Simulation summary

SrCu2GeSe4 in Ama2 / r²SCAN / theoretical band gap: 0.92 eV
Pa2IrSb4 in P-4m2 / PBE / theoretical band gap: 0.00 eV
Pd₂LiP in Fm3̄m / r²SCAN / theoretical band gap: 0.00 eV
CdZn3Te4 in P-43m / HSE06 / theoretical band gap: 1.91 eV
Ca2H(BH4)3 in P1 / HSE06 / theoretical band gap: 5.42 eV
Zr₄GdN₅ in P4/nmm / r²SCAN / theoretical band gap: 0.00 eV
Ba₂P₂Se₆ in P2₁/c / r2SCAN+rVV10 / theoretical band gap: 2.54 eV
GaSr₂SbO₆ in R3̄ / HSE06 / theoretical band gap: 3.25 eV; vs expt.: GaSr2SbO6 (I4/m): band gap 3.52 eV (powder, 295 K, diffuse reflectance)
CoOHF in Pmn2₁ / r²SCAN / theoretical band gap: 1.55 eV
Y2BiO3Br3 in C2/m / HSE06 / theoretical band gap: 4.19 eV
NbAlMg₂O₆ in R3 / PBE / theoretical band gap: 3.77 eV
ilmenite-type NbLiO₃ / HSE06 / theoretical band gap: 5.48 eV; vs expt.: NbLiO3 (trigonal, R3c): band gap 4.0 eV
FeLi₃F₆ in R3̄ / r²SCAN / theoretical band gap: 2.67 eV
CoK₂I₄ in P2₁/m / r2SCAN+rVV10 / theoretical band gap: 1.81 eV
NiNa₃O₄ in Pmn2₁ / r²SCAN / theoretical band gap: 0.75 eV
BaCa2FeTe4I in I4/mcm / PBE / theoretical band gap: 0.45 eV